* monoclinic ZrSnGe2O7 (1 0 0) in C2, monoclinic, outermost layer O, subsurface half a plane of O, Ge, half a plane of O and ZrSnO, from the bulk band edges: HSE06 electron affinity 2.09 eV
* monoclinic CsHSO4 (1 0 0), outermost layer O, subsurface H, from the bulk band edges: HSE06 electron affinity 0.88 eV
* monoclinic InAl2P3 (0 1 0) in Cc, monoclinic, outermost layer InAlP, subsurface P, from the bulk band edges: HSE06 electron affinity 3.66 eV
* scheelite LuVO4 (1 1 2), outermost layer O, subsurface 2 O, from the bulk band edges: r²SCAN electron affinity 4.79 eV
* rock-salt NaBr in Fm-3m, (100) surface, ending in NaBr over NaBr, from the bulk band edges: HSE06 electron affinity 1.54 eV; vs lab value: NaBr (Fm-3m): electron affinity 0.4 eV (experimental parameter quoted from the review by Poole et al.)
* trigonal Cu2GaCrO4 (10-11) in P-3m1, trigonal, outermost layer half a plane of O, subsurface half a plane of CuO, half a plane of Cr, half a plane of CuO, half a plane of O and Ga, from the bulk band edges: r²SCAN+U electron affinity 3.98 eV
* B1 PbTe (1 0 0), outermost layer PbTe, subsurface PbTe, from the bulk band edges: r²SCAN+rVV10 electron affinity 3.81 eV; vs lab value: PbTe (Fm-3m): electron affinity 4.6 eV
* rhombohedral Zr2Ru3Sb2 (10-11) in R3m, rhombohedral, outermost layer Sb, subsurface Ru, Zr, Ru, Sb and Ru, from the bulk band edges: r²SCAN electron affinity 3.44 eV
* monoclinic NaUP3O11 (0 1 0) in P21/c, monoclinic, outermost layer NaO, subsurface 2 O, from the bulk band edges: HSE06 electron affinity 3.67 eV
* trigonal Cd5TeSe4 (10-10) in P3m1, trigonal, outermost layer Cd5Se5, subsurface Cd5Te2Se3, from the bulk band edges: r²SCAN+rVV10 electron affinity 4.93 eV
* GdScS3 in Pnma, (100) surface, ending in 2 S over Gd, from the bulk band edges: r²SCAN electron affinity 3.98 eV
* tetragonal PrPS4 (1 0 1) in I41/acd, tetragonal, outermost layer 3 S, subsurface 2 S, from the bulk band edges: HSE06 (remark: 4f levels left out) electron affinity 3.24 eV
* tetragonal AgIn2AsS2 (1 1 6) in I-4m2, tetragonal, outermost layer AgIn2AsS2, subsurface AgIn2AsS2, from the bulk band edges: r²SCAN+rVV10 electron affinity 5.17 eV
* tetragonal MgCdZn2Te4 (1 1 0) in I-42m, tetragonal, outermost layer Zn2Te2, subsurface MgCdTe2, from the bulk band edges: r²SCAN+rVV10 electron affinity 3.89 eV
* triclinic NiSb2F12 (0 1 1) in P-1, triclinic, outermost layer F, subsurface F and F, from the bulk band edges: r²SCAN+U+rVV10 electron affinity 6.01 eV
* tetragonal Sr2Cu3O4Cl2 (1 1 2) in I4/mmm, tetragonal, outermost layer Cu2O2, subsurface Sr, from the bulk band edges: r²SCAN electron affinity 4.25 eV